{"compound": "GaZrS3", "space_group": "P3m1", "method": "r²SCAN+rVV10", "ΔH_f [eV per atom]": -1.38}
{"compound": "YSb2Te", "space_group": "P4/nmm", "method": "r²SCAN+rVV10", "ΔH_f [eV per atom]": -0.83}
{"compound": "Li2SiS3", "space_group": "Cmc2_1", "method": "r²SCAN+rVV10, for one domain at 0 K", "unsigned longitudinal piezoelectric modulus d in the c direction [pC/N]": 7.0}
{"compound": "Li2AgSb", "space_group": "F-43m", "method": "r²SCAN+rVV10", "magnetic moment [μB per atom]": 0.00}
{"compound": "LiHF2", "space_group": "R-3m", "method": "r2SCAN", "⁷Li NQR frequency [MHz]": 0.000, "quadrupole coupling constant C_Q of ⁷Li [MHz]": 0.000}
{"compound": "La4PdTl12", "space_group": "P4/mmm", "method": "r2SCAN", "magnetic moment [μB per atom]": 0.00}
{"compound": "YbCu2P2", "space_group": "I4/mmm", "method": "r2SCAN", "magnetic moment [μB per atom]": 0.00}
{"compound": "BaYb2SiO5", "space_group": "I4/mcm", "method": "r2SCAN", "volume per atom [A^3/atom]": 13.6}
{"compound": "BiSeBr", "space_group": "P3m1", "method": "r²SCAN+rVV10", "ΔH_f [eV per atom]": -0.63}
{"compound": "Th5SiSb3", "space_group": "C2/m", "method": "r²SCAN+rVV10", "magnetic moment [μB per atom]": 0.00}
{"compound": "BaCdAsH", "space_group": "P3m1", "system": "start: r²SCAN", "method": "GW (G0W0 from r²SCAN)", "theoretical E_g [eV]": 1.77}
{"compound": "Li2Al3O4N", "space_group": "Cmc2_1", "method": "r2SCAN", "volume per atom [A^3/atom]": 10.1}
{"compound": "Mg3N2", "space_group": "P-3m1", "method": "HSE06", "theoretical min. direct gap [eV]": 2.84, "volumetric mass density [g/cm³]": 2.95, "E_compound − E_competing phases [meV atom⁻¹]": 132, "experimental value": "Mg3N2 (Ia-3): band gap 2.8 eV; Mg3N2 (body-centred cubic, Ia-3): density 2.71 g/cm³"}
{"compound": "Y2Ni2In", "space_group": "Cmmm", "method": "PBEsol", "electrical resistivity of a square nanowire 8 nm wide at 300 K [uOhm cm]": 17.9}
{"compound": "Tl3InCl4", "space_group": "Im-3m", "method": "HSE06", "theoretical min. direct gap [eV]": 1.91}
{"compound": "double perovskite Cs2NaInF6", "method": "r2SCAN", "volume per atom [A^3/atom]": 17.5, "experimental value": "volume 17.65 Å³/atom (diffraction)"}
{"compound": "RbCdF3", "space_group": "Pm-3m", "method": "r2SCAN", "electronic contribution to the dielectric constant": 2.31}
{"compound": "CuI7", "space_group": "P1", "method": "r²SCAN+rVV10", "theoretical E_g [eV]": 0.55}
{"compound": "Pb2IF3", "space_group": "P4/nmm", "method": "HSE06", "theoretical E_g [eV]": 3.26}
{"compound": "Nb2RhH2", "space_group": "I4/mmm", "method": "PBE", "ΔH_f [eV per atom]": -0.34}
{"compound": "Mo3Tc", "space_group": "Fm-3m", "method": "linear response in PBEsol", "electron-phonon coupling parameter λ_el-ph": 1.35}
{"compound": "Ba5Nb8O18", "space_group": "P4/mmm", "method": "r²SCAN, for the best-conducting or the mean polarisation", "remark": "above a zero of ε1 at 1.55 eV that is too damped to count", "first plasmon energy E_p (best-conducting or mean polarisation) [eV]": 13.53}
{"compound": "InSnSbO6", "space_group": "Cm", "method": "HSE06", "theoretical min. direct gap [eV]": 2.71, "volumetric mass density [g/cm³]": 6.44, "E_compound − E_competing phases [meV atom⁻¹]": 95}
{"compound": "KLiGeS2", "space_group": "P2_1/m", "method": "r2SCAN", "volume per atom [A^3/atom]": 24.2}
{"compound": "Li2SnTeO6", "space_group": "Pnn2", "method": "r²SCAN, averaged at 300 K", "⟨m_h*⟩ [m_e]": 2.84}
{"compound": "ZnBeSi2O6", "space_group": "R-3", "method": "r2SCAN", "electronic contribution to the dielectric constant": 2.51}
{"compound": "ordered BiI0.5Br0.5", "space_group": "C2/m", "method": "r²SCAN+rVV10", "volume per atom [A^3/atom]": 36.5}
{"compound": "Tl2Ba2AgO6", "space_group": "I4/mmm", "method": "r2SCAN", "theoretical E_g [eV]": 0.00}
{"compound": "CaSnN2", "space_group": "Pna21", "method": "r2SCAN", "ΔH_f [eV per atom]": -0.58}
{"compound": "CaLaIrI", "space_group": "P-3m1", "method": "r²SCAN+rVV10", "volume per atom [A^3/atom]": 29.9}
{"compound": "NiAs-type ScTe", "method": "r²SCAN+rVV10, from the Fermi surface", "⟨ω_p⟩ [eV]": 3.21}
{"compound": "BaPd2Sb2", "space_group": "I4/mmm", "method": "r2SCAN", "ΔH_f [eV per atom]": -0.86}